Simulation summary

compound & space group & system & theory & remark & result & experiment \\
\hline
Ta2Nb3C5 & R-3m & - & GGA-PBE & - & enthalpy of formation -0.63 eV per atom & - \\
CuSn2Sb2 & P-3m1 & at 2 GPa & PET-MAD-S 1.6 (machine-learned potential) & - & cell volume per atom 23.5 A^3/atom & - \\
rock-salt GeSe & Fm-3m & - & GGA-PBE & - & arithmetic mean of the Voigt and Reuss shear moduli 43.05 GPa; isotropic Young's modulus in the Voigt–Reuss–Hill (VRH) scheme 103.4 GPa; elastic modulus C$_{11}$ 155.8 GPa; elastic modulus C$_{12}$ 8.44 GPa; elastic modulus C$_{44}$ 29.57 GPa; polycrystalline Poisson's ratio ν (Hill average) 0.201 & - \\
WMoS$_4$ & - & isolated sheet, uniaxial strain of +1.5% in the sheet plane, transverse to the shortest primitive vector, no Poisson relaxation & r²SCAN & - & energy difference ΔE with respect to the unstrained lattice 2.932 meV atom⁻¹; uniaxial stress as force per unit width (positive for tension) 2.110 N/m & - \\
3R-MoSe2 & R3m & - & HSE06@PBE & - & calculated electronic band gap 1.27 eV & MoSe2 (3-layer polytype, R3m): optical gap = 1.51 eV (nanostructure, 2 layers, photoluminescence) \\
LaScSi2O7 & C2 & on the lattice of LuScSi2O7 & GGA-PBE & without LO-TO splitting & top zone-centre optical mode 990 cm^-1 & - \\
Sn$_5$STe$_4$ & I4/mmm & - & PET-MAD-S 1.6 (machine-learned potential) & - & cell volume per atom 31.1 A^3/atom & - \\
HfNb$_5$CN$_5$ & P3m1 & 12 GPa & TPSS & - & density of states N(E) averaged over approximately E$_F$ ± 0.4 eV 0.391 states/eV per atom & - \\
BaPbZr$_2$O$_6$ & Pmm2 & - & r²SCAN & doubtful & direction-averaged hole mass m$_h$ (harmonic mean) 1.758 m₀ & - \\
HfZr2CN2 & P-3m1 & - & GGA-PBEsol & - & density of states N(E) averaged over approximately E$_F$ ± 0.2 eV 0.288 states/eV per atom; intraband plasma frequency ω$_p$ (isotropic average) 6.749 eV; free-carrier plasma energy in the ab plane 7.014 eV; ω$_p$ ∥ c 6.184 eV; ⟨ρλ⟩ (orientational average) 9.371 10⁻¹⁶ Ω m²; resistivity–mean free path product in the basal plane 8.722 10⁻¹⁶ Ω m² & - \\
Ge9Si & R3m & -1% uniaxial strain along [11-20] & DFT-LDA & - & energy difference ΔE with respect to the unstrained lattice 0.944 meV atom⁻¹; uniaxial stress (+ tensile, − compressive) -1.370 GPa & - \\
WSeTe & P$\bar{6}$m2 & biaxial ε$_∥$ = -1.5%, (0001) plane & PBE+D3(BJ) & doubtful & relative permittivity ε$_r$ (electronic contribution, averaged over directions) 15.91; direction-averaged n(0) 3.988 & - \\
silicon dioxide & C222$_1$ & - & DFT-LDA & - & calculated electronic band gap 5.51 eV & SiO2 (phase not stated): band gap = 9.0 eV (300 K) \\
InAlSb$_2$ & P3m1 & biaxial ε$_∥$ = +2.4%, (0001) plane & r2SCAN+D3(BJ) & - & calculated electronic band gap 0.51 eV & - \\
Cu2BiCl & R3m & - & MACE-MPA-0 (machine-learned potential) & - & elastic modulus C$_{44}$ 10.64 GPa; polycrystalline Poisson's ratio ν (Hill average) 0.388; isotropic aggregate V$_P$ 3.008 km s⁻¹; aggregate shear-wave velocity V$_S$ 1.286 km s⁻¹; θ$_D$^el 153.9 K & - \\
SnSiO$_4$ & Cmmm & - & GGA-PBE & - & cell volume per atom 10.2 A^3/atom & - \\
Ir$_5$NiGe$_3$Si$_3$ & Imm2 & - & GGA-PBEsol & - & cell volume per atom 14.4 A^3/atom & - \\
WAg & Cmmm & - & GGA-PBEsol & - & cell volume per atom 16.1 A^3/atom & - \\
yttrium tantalate & P2$_1$ & biaxial ε$_∥$ = +1.6%, (001) plane & GGA-PBE & - & effective mass of electrons 1.43 m₀ & - \\
Fe$_4$CoPtNi$_4$ & Pm & biaxial ε$_∥$ = +1.5%, (001) plane & GGA-PBE & - & cell volume per atom 12.1 A^3/atom & - \\
Cs$_2$SnCdI$_6$ & P4/m & biaxially strained by +1.5% in the (100) plane, cell otherwise fixed & GGA-PBE & - & average nearest-neighbor distance 3.274 Å; shortest bond length from Sn to its first coordination sphere 3.183 Å; distance from tin to the furthest atom in its first coordination sphere 3.224 Å & - \\
Al$_4$PN$_3$ & P$\bar{4}$3m & - & MACE-MPA-0 (machine-learned potential) & - & lowest optical-branch frequency at the BZ center (negative for an imaginary mode) 215.6 cm^-1 & - \\
rhombohedral aluminium fluoride & - & - & AM05 & - & compression modulus 28 GPa & bulk modulus = 53.06 GPa (powder, 295 K, diamond-anvil X-ray diffraction) \\
WVO$_4$ & Cmmm & -2% strain applied along the [100] axis & GGA-PBEsol & - & magnetization M 0.00 μ_B/atom & - \\